Calculated properties

In experiments on SrS2 (C2/c), the highest zone-centre phonon is 474 cm⁻¹ (nanostructure, Raman). Within DFT-PBEsol, strontium disulfide (SrS2) [I4/mcm] (at 4.5 GPa) (remark: without LO-TO splitting) is found to have a highest-frequency Γ mode without LO–TO splitting of 497 1/cm.
Within DFT-r2SCAN, BaAu2GeSe4 [I222] is found to have a crystal density of 6.711 g/cc, an average nearest-neighbor distance of 2.530 Å, a lattice parameter a of 6.699 Å, a unit-cell parameter b of 8.097 Å, a lattice parameter c of 8.391 Å and a Ge-site bond length averaged over the 4 nearest neighbours of 2.388 Å.
Within DFT-r2SCAN, TiNbCr4 [F-43m] is found to have an enthalpy of formation of 0.09 eV/atom.
Measurements on unstrained NbRh (P4/mmm) find a volume of 15.38 Å³/atom (diffraction). Within SevenNet-l3i5 (machine-learned potential), NbRh [P4/mmm] (+0.8% biaxial strain in the (100) plane) is found to have an atomic volume of 16.2 Å^3/atom.
AgCuIn2Se4 [I-4] (at 4 GPa) was studied in DFT-HSE06, where its lattice parameter a equals 5.843 Å, its lattice parameter c equals 11.65 Å, its crystal density equals 5.987 g/cc, its average nearest-neighbor distance equals 2.464 Å and its Se-site bond length averaged over the 4 nearest neighbours equals 2.530 Å.
YMoGe [P4/nmm] was studied in HISS, where its calculated band gap equals 0.00 eV.
HfSnSe2Te2 [P-3m1] was studied in rVV10 (remark: without LO-TO splitting), where its highest-frequency Γ mode without LO–TO splitting equals 223 1/cm.
BaSr2Ca2O5 [C2/m] was studied in SevenNet-0 (machine-learned potential), where its G_Hill equals 48.08 GPa, its E_Hill equals 120.6 GPa, its highest phonon frequency at q = 0 for the cell used in the calculation equals 403.5 1/cm, its BaSr4O5–BaCa4O5 mixing energy (C2/m endmembers as reference) equals 12.72 meV/atom, its Poisson's ratio νH in the Hill approximation equals 0.254 and its polycrystalline longitudinal sound velocity equals 5.636 km/s.
ZnScIrPt [F-43m] was studied in DFT (LDA), where its electronic density of states near the Fermi level (within about 0.2 eV) equals 0.308 states/eV per atom and its average vF equals 4.177 10⁵ m/s.
Mg4Bi6O13 [Amm2] was studied in MS-PBEl (remark: doubtful: it includes the strain energy of another functional's geometry), where its enthalpy of formation equals -1.53 eV/atom.
Within DFT-PBEsol, LiInC [F-43m] is found to have a B0 of 101 GPa.
Within DFT-r2SCAN, TiNbCo4Al2 [Pmm2] is found to have an enthalpy of formation of -0.16 eV/atom.